HISS gives the (100) BaAu₂GaAl surface (P4/nmm) (4.6 Å film) a calculated bandgap of 0.00 eV. SevenNet-0 (machine-learned potential) predicts that the (110) VPd₂Cu surface (P4/mmm) (5.8 Å film) has a surface formation energy of 1.57 J/m^2. r2SCAN+rVV10 predicts that ditantalum silicide (I4/mcm) has a near-Fermi-level density of states (DOS, window half-width ≈ 0.4 eV) of 0.539 states/eV per atom. In experiments on Bi2Se2Te (R-3m), the volume is 29.43 Å³/atom (diffraction). r2SCAN+D3(BJ) gives Bi₂Se₂Te (R3m) a cell volume per atom of 30.8 Å^3/atom. r2SCAN+rVV10 gives Pb3Sn2Se4Te (R3m) a CBM effective mass of 0.17 mₑ. optB88-vdW+U gives Mg₂CeSi₂ (P4/mmm) a magnetic moment per atom of 0.10 μ_B/atom. HSE06 hybrid DFT predicts that the (101) VMo₄GeSi₂ surface (I4/mcm) (4.3 Å film) has a calculated bandgap of 0.00 eV. HSE06 hybrid DFT gives TaAuAg (P4/nmm) (remark: doubtful: it includes the strain energy of another functional's geometry) a formation enthalpy of -0.09 eV per atom. HSEsol gives the (010) NiTi surface (Pnma) (8.1 Å film) an E_vac − EF of 4.46 eV. MACE-MPA-0 (machine-learned potential) gives ScGa₃Al₃N₇ (R3m) a bulk elastic modulus of 221 GPa. optB88-vdW gives SrRuGe₃ (P6₃/mmc) (remark: doubtful: the average over energy may be far from the value at the Fermi level itself, and can even change the other way) a near-Fermi-level density of states (DOS, window half-width ≈ 0.4 eV) of 0.400 states/eV per atom. DFT-LDA predicts that Rh substituting for Ga in wurtzite GaN (P63mc) (1 in 18) (remark: doubtful: it includes the strain energy of another functional's geometry) has a substitution energy E_sub of 5.13 eV. r2SCAN meta-GGA predicts that the (112̄0) KScO₂ surface (P6₃/mmc) (6.4 Å film) has an electron affinity χ of 0.66 eV. When bulk GeI2 (P-3m1) is measured, the band gap is 2.59 eV (optical measurement). HSEsol predicts that a sheet of germanium diiodide (P6₃mc) (2 layers) has a calculated bandgap of 2.66 eV. TM predicts that CoNi₇Si₂Ge₂ (Pm) has a near-Fermi-level density of states (DOS, window half-width ≈ 0.4 eV) of 0.461 states/eV per atom. r2SCAN meta-GGA gives the (100) surface of Y2Co2Ga (Cmmm) (7.4 Å film) a magnetic moment per atom of 0.48 μ_B/atom.